Simulation summary

PBEsol predicts that rhombohedral Pd3Ni4 [R-3m, no. 166] (no spin) (remark: doubtful) has a density of states within about 0.4 eV of the Fermi energy of 1.960 states/eV per atom.
PBEsol predicts that CHf2O6 [C222] (remark: doubtful) has an orientationally averaged effective hole mass (harmonic average) of 2.529 m_e.
PBEsol gives willemite-II Si3N4 [I-43d] (-3% biaxial strain in the (110) plane) (remark: without LO-TO splitting) an ω_max(Γ) of 992 cm-1. As measured, unstrained Si3N4 (P63/m) has a highest zone-centre phonon of 1047 cm⁻¹ (Raman).
rigid-ion Morse (force field) predicts that orthorhombic ordered Sn0.5Si0.5O2 [Cmmm, no. 65] (at 4 GPa) has a volume per atom of 9.9 Å³ per atom.